As measured, Na2Se (Fm-3m) has a volume of 26.31 Å³/atom (diffraction). Calculations on antifluorite Na2Se with HSE06 yield a volume of 26.1 Å³ per atom.